First-principles data

r2SCAN gives tetragonal Si3C in P-4m2 (+3.6% equibiaxial strain in (001)) (remark: without LO-TO splitting) a highest phonon wavenumber at q = 0 (without LO–TO splitting) of 591 cm⁻¹.

r2SCAN gives a 2D form of PtAsF (remark: without LO-TO splitting) a highest phonon wavenumber at q = 0 (without LO–TO splitting) of 350 cm⁻¹.

MACE-MPA-0 (machine-learned potential) gives Sc4TiN4P in Cm (remark: without LO-TO splitting) a highest phonon wavenumber at q = 0 (without LO–TO splitting) of 492 cm⁻¹.

MACE-MPA-0 (machine-learned potential) predicts that MgCdZn4S6 in R3m (remark: without LO-TO splitting) has a highest phonon wavenumber at q = 0 (without LO–TO splitting) of 347 cm⁻¹.

SevenNet-0 (machine-learned potential) gives trigonal HgMg7S6Te2 in P3m1 (remark: without LO-TO splitting) a highest phonon wavenumber at q = 0 (without LO–TO splitting) of 356 cm⁻¹.

PET-OMat-S (machine-learned potential) predicts that cubic ruthenium ditelluride (+2% equibiaxial strain in (001)) (remark: without LO-TO splitting) has a highest phonon wavenumber at q = 0 (without LO–TO splitting) of 213 cm⁻¹. Experimentally, unstrained RuTe2 (Pa-3) has a highest zone-centre phonon of 247 cm⁻¹ (single crystal, 80 K, far-infrared reflectance peak).

PBE gives Cs2SnI6 in Fm-3m (-1% biaxial strain in the (110) plane) (remark: without LO-TO splitting) a highest phonon wavenumber at q = 0 (without LO–TO splitting) of 151 cm⁻¹.

LDA gives cubic La-Ag compound LaAg in Pm-3m (remark: without LO-TO splitting) a highest phonon wavenumber at q = 0 (without LO–TO splitting) of 107 cm⁻¹.

PET-MAD-S 1.6 (machine-learned potential) predicts that monoclinic WNb2CN2 in C2 (remark: without LO-TO splitting) has a highest phonon wavenumber at q = 0 (without LO–TO splitting) of 602 cm⁻¹.

PET-OMAD-S (machine-learned potential) predicts that KAg2TaS4 in I-42m (remark: doubtful: it relaxed to a cell whose proportions differ from the given one's by over 8%; without LO-TO splitting) has a highest phonon wavenumber at q = 0 (without LO–TO splitting) of 421 cm⁻¹.

PBE gives OII-hafnium oxide (4.5 GPa) (remark: without LO-TO splitting) a highest phonon wavenumber at q = 0 (without LO–TO splitting) of 695 cm⁻¹. Experimentally, HfO2 (P21/c) at ambient pressure has a highest zone-centre phonon of 773 cm⁻¹ (Raman scattering).

PBEsol gives tetragonal lithium strontium tin sulfide Li2SrSnS4 in I-42m (+2.4% strain applied along the [100] axis) (remark: without LO-TO splitting) a highest phonon wavenumber at q = 0 (without LO–TO splitting) of 377 cm⁻¹.

PBEsol predicts that a 2D form of CdBrI (isotropic in-plane strain of -0.8%) (remark: without LO-TO splitting) has a highest phonon wavenumber at q = 0 (without LO–TO splitting) of 166 cm⁻¹.

MACE-MPA-0 (machine-learned potential) gives Ga2GeSiO7 in Cm (remark: without LO-TO splitting) a highest phonon wavenumber at q = 0 (without LO–TO splitting) of 1001 cm⁻¹.

AM05 predicts that cubic Hf-Mn compound HfMn in Pm-3m (remark: doubtful: the cell isn't fully relaxed; without LO-TO splitting) has a highest phonon wavenumber at q = 0 (without LO–TO splitting) of 207 cm⁻¹.

SevenNet-l3i5 (machine-learned potential) gives orthorhombic Al4P2AsSb in Pmm2 (uniaxial [010] strain of +2%, laterally clamped) (remark: without LO-TO splitting) a highest phonon wavenumber at q = 0 (without LO–TO splitting) of 367 cm⁻¹.

PBE+D3(BJ) predicts that ε-indium monoselenide (+3% equibiaxial strain in (0001)) (remark: without LO-TO splitting) has a highest phonon wavenumber at q = 0 (without LO–TO splitting) of 213 cm⁻¹. As measured, unstrained InSe (P-6m2) has a highest zone-centre phonon of 226 cm⁻¹ (Raman scattering).

PET-MAD-S 1.6 (machine-learned potential) gives trigonal Cu6TeSe5 in P3m1 (remark: without LO-TO splitting) a highest phonon wavenumber at q = 0 (without LO–TO splitting) of 246 cm⁻¹.

LDA predicts that trigonal zirconium diselenide (ZrSe2) in P-3m1 (uniaxial [1-100] strain of +2%, laterally clamped) (remark: without LO-TO splitting) has a highest phonon wavenumber at q = 0 (without LO–TO splitting) of 244 cm⁻¹.

PET-OMat-S (machine-learned potential) gives orthorhombic indium gallium aluminum phosphide InGaAlP3 in Imm2 (remark: without LO-TO splitting) a highest phonon wavenumber at q = 0 (without LO–TO splitting) of 419 cm⁻¹.

PBE predicts that rhombohedral Na2HCl in R-3m (+0.5% equibiaxial strain in (10-10)) (remark: without LO-TO splitting) has a highest phonon wavenumber at q = 0 (without LO–TO splitting) of 647 cm⁻¹.

PET-MAD-S 1.6 (machine-learned potential) gives tetragonal potassium lithium lead nitride KLiPbN2 in P-4m2 (remark: without LO-TO splitting) a highest phonon wavenumber at q = 0 (without LO–TO splitting) of 474 cm⁻¹.

rigid-ion Morse (force field) gives tetragonal strontium aluminum titanium oxide SrAl2TiO6 in P4/mmm (remark: without LO-TO splitting) a highest phonon wavenumber at q = 0 (without LO–TO splitting) of 858 cm⁻¹.

PBEsol predicts that rhombohedral indium oxide ([1-100]–[0001] shear strain: +4.5%) (remark: without LO-TO splitting) has a highest phonon wavenumber at q = 0 (without LO–TO splitting) of 597 cm⁻¹. Experiment gives In2O3 (R-3c) a highest zone-centre phonon of 590 cm⁻¹ (the highest Raman-active mode, of Eg symmetry, at room temperature, by Raman scattering, on a powder).